According to WC, TaNbS8 (P422) (remark: doubtful) has an electronic DOS in a window of about ±0.4 eV centered on the Fermi energy of 0.245 states/eV per atom.
At the HSEsol level, a substitutional arsenic impurity at the selenium site (site 2 of 4) in WSSe (P3m1) (1 in 12) shows a computed largest energy gap near the Fermi level of 0.651 eV and a computed highest occupied to lowest unoccupied eigenvalue gap of 0.000 eV. Experiment gives WSSe (P3m1) an optical gap of 1.9 eV (film, 1 layer, 0 K, photoluminescence).
According to GGA-PBEsol, AgAu4CuSn6 (R3) has an E_f of -0.15 eV/atom.
According to GGA-PBEsol, the Al2CO (11-20) surface (R3m) (8.1 Å film) has an EA of 4.78 eV.